double perovskite Ba2CdTeO6 / r²SCAN+rVV10 / highest hole effective mass in any crystal direction 2.46 m_e / energy separation to the next band at the valence band maximum 0.00 eV / minimum vertical separation between the two lowest conduction bands near the CBM 3.45 eV / minimum splitting between the top two valence bands near the VBM 0.00 eV / abs(Ec↑ − Ec↓) 0.00 eV / energy separation between the VBM and the opposite-spin valence band edge 0.00 eV
Sc3Zr (P6_3/mmc) / DFT (PBEsol) / minimum plasma frequency over all directions 2.34 eV / intraband plasma frequency maximised over crystal directions 3.86 eV / rms group velocity of electrons at the Fermi energy 1.95 10⁵ m/s / resistivity–mean free path product 12.1 10⁻¹⁶ Ω m² / resistivity–mean free path product along the most favorable axis 7.1 10⁻¹⁶ Ω m² / ρλ figure of merit along the least favorable axis 18.7 10⁻¹⁶ Ω m²
Pb2PoTe (R-3m) / hybrid DFT (HSE06) / calculated lowest direct bandgap 0.89 eV
Li2BeF4 (Ama2) / r²SCAN+rVV10 / net magnetization 0.00 μ_B/atom
SrLa4Ti4O15 (P3c1) / DFT (r2SCAN) / rigidity modulus 79 GPa / Young's modulus of elasticity 204 GPa
HfCo2Ge2 (I4/mmm) / DFT (r2SCAN) / theoretical density 10.36 g/cc / energy above the convex hull of competing phases 109 meV/atom / cohesive energy per atom 5.04 eV/atom / DOS at the Fermi level 0.47 per eV per atom
Bi2WO6 (Aea2) / hybrid DFT (HSE06) / calculated lowest direct bandgap 3.31 eV
ScRh4Ir (C2/m), wavelength: 633, thickness: 10 / DFT (PBEsol) / color coordinate b* 9 / chroma C* 9 / planar-surface αs 25 % / daylight transmittance at a film thickness of 10 nm 15 % / spectral width of the hyperbolic region 0.00 eV / reflectance difference between polarizations at 633 nm 4 points
Ti2CSb2 (R-3m) / r²SCAN+rVV10 / current spin polarization (I_maj − I_min)/(I_maj + I_min) 0.0 % / rms group velocity of electrons at the Fermi energy 6.35 10⁵ m/s / minimum plasma frequency over all directions 1.31 eV / resistivity–mean free path product 11.7 10⁻¹⁶ Ω m² / resistivity–mean free path product along the most favorable axis 8.1 10⁻¹⁶ Ω m² / ρλ figure of merit along the least favorable axis 89.6 10⁻¹⁶ Ω m²
LaPO4 (P6_422) / DFT (r2SCAN) / net magnetization 0.00 μ_B/atom
NdVO4 (P21/c) / DFT (r2SCAN) / V/N 13.4 A^3/atom; vs measured: NdVO4 (I41/amd): volume 14.39 Å³/atom (diffraction)
Si3O4NCl (Cm) / DFT (r2SCAN) / V/N 13.5 A^3/atom
NaLiCa2Cl6 (R3) / a switching path (energies and Berry phases in r²SCAN) / intrinsic ferroelectric switching field Esw 15.0 MV/cm
LiPtSb (F-43m) / r²SCAN+rVV10 / net magnetization 0.00 μ_B/atom
NaTlO (I4/m) / DD-r²SCANH with spin-orbit coupling / calculated band gap 1.98 eV
BaSi6ON8 (Imm2) / r²SCAN, static, by perturbation theory / directional maximum of static d_SHG for like polarizations 1.43 pm/V / d_powder(ω = 0) 0.82 pm/V